crystal & symmetry & system & functional & remark & result & experiment \\
\hline
Zn$_8$SeS$_3$Te$_4$ & C2 & - & r2SCANh & - & calculated minimum vertical band gap 2.507 eV & - \\
Sr$_3$Al$_2$Ge$_2$ & Immm & - & OFR2 & - & mean density of states in a window of roughly ±0.2 eV centred on E$_F$ 0.276 states/eV per atom & - \\
TiVSn$_2$S$_8$ & P2/m & - & BEEF-vdW & doubtful: it includes the strain energy of another functional's geometry & formation energy from the elements -0.68 eV/atom & - \\
langasite-type Sr$_3$Fe$_3$Si$_2$SbO$_{14}$ & - & parallel magnetic moments & WC & - & magnetic moment 0.65 μB/atom & - \\
B2 IrAl & Pm-3m & - & MS2 & doubtful & mean Fermi speed 4.356 10⁵ m/s & - \\
Cd$_3$GeS$_3$Te & Amm2 & biaxially strained by -4.5% in the (001) plane, cell otherwise fixed & DFT-r2SCAN & doubtful: two programs disagree under PBEsol & energy difference ΔE with respect to the unstrained lattice 39.34 meV per atom & - \\
Cd4SeSTe2 & I-4 & - & DFT-r2SCAN & - & volume 31.0 Å³ per atom & - \\
KFeO$_6$Br & P312 & at 5 GPa & DFT-PBEsol & - & magnetic moment 0.22 μB/atom & - \\
Co$_3$Ga & I4/mmm & lattice fixed to that of Rh$_3$Ga & DFT-r2SCAN & - & calculated band gap 0.00 eV & - \\
La2YAg3O6 & C2/m & - & DFT-PBEsol & - & mass per unit volume 6.058 g/cc; mean nearest-neighbour (NN) spacing 2.102 Å; cell length a 16.24 Å; b 3.687 Å; c-axis length 7.411 Å; cell angle beta (conventional cell) 103.7 deg & - \\
Hg$_5$Sn$_3$ & P4/mmm & - & PET-OMat-S (machine-learned potential) & - & volume 26.3 Å³ per atom & - \\
Ta$_3$Ni$_4$ & I4/mmm & - & EAM (force field) & doubtful: it relaxed to a cell whose proportions differ from the given one's by over 8% & volume 13.5 Å³ per atom & - \\
TaCo$_2$ & Fd$\bar{3}$m & at 6 GPa & DFT-HSE06 & - & calculated band gap 0.00 eV & - \\
TiSn$_3$S$_8$ & P3m1 & - & DFT-r2SCAN & doubtful: it includes the strain energy of another functional's geometry & formation energy from the elements -0.75 eV/atom & - \\
Pt$_7$Cu & Fm$\bar{3}$m & - & rMS-RPBEl & - & volume 14.6 Å³ per atom & volume 14.77 Å³/atom (diffraction) \\
Hf$_6$SnBi$_2$ & P$\bar{6}$2m & under uniaxial strain of -3% in the [0001] direction & DFT-PBEsol & - & mean density of states in a window of roughly ±0.2 eV centred on E$_F$ 0.687 states/eV per atom; energy difference ΔE with respect to the unstrained lattice 6.606 meV per atom; longitudinal stress in uniaxial tension (+) or compression (−) -2.546 GPa & - \\
Cu$_2$ZrTe$_3$ & P2$_1$/m & - & HSE06+D3(BJ) & - & formation energy from the elements -0.58 eV/atom & - \\
Sr$_2$LaTaO$_6$ & R$\bar{3}$ & - & vdW-DF-C09 & - & formation energy from the elements -3.39 eV/atom & - \\
InGa$_3$Al$_3$Sb$_7$ & R3m & - & DFT-r2SCAN & - & stiffness matrix element C13 26.14 GPa; stiffness matrix element C33 107.5 GPa; stiffness matrix element C44 27.83 GPa; Poisson's ratio (Voigt–Reuss–Hill average) 0.251; empirical Vickers hardness estimate 4.749 GPa; isotropic aggregate V$_P$ 4.359 km s⁻¹ & - \\
Pt$_2$Ag$_3$ & I4/mmm & lattice fixed to that of Pt$_2$Pd$_3$ & DFT-r2SCAN & - & bulk modulus 244 GPa & - \\
Rb2NaP & P63/mmc & - & vdW-DF3-opt2 & without LO-TO splitting & highest Γ-point phonon frequency 170 cm-1 & - \\
Cd$_6$OTe$_5$ & P3m1 & - & MACE-MPA-0 (machine-learned potential) & without LO-TO splitting & highest Γ-point phonon frequency 454 cm-1 & - \\
PdPtCoTe$_6$ & P312 & - & MACE-MPA-0 (machine-learned potential) & - & stiffness matrix element C44 14.61 GPa; Poisson's ratio (Voigt–Reuss–Hill average) 0.320; isotropic aggregate V$_P$ 3.021 km s⁻¹; isotropic aggregate V$_S$ 1.555 km s⁻¹; θ$_D$^el 177.1 K & - \\
ordered Be$_2$Hf$_{0.25}$Zr$_{0.75}$ & Fmmm & - & DFT-PBEsol & - & volume 13.2 Å³ per atom & - \\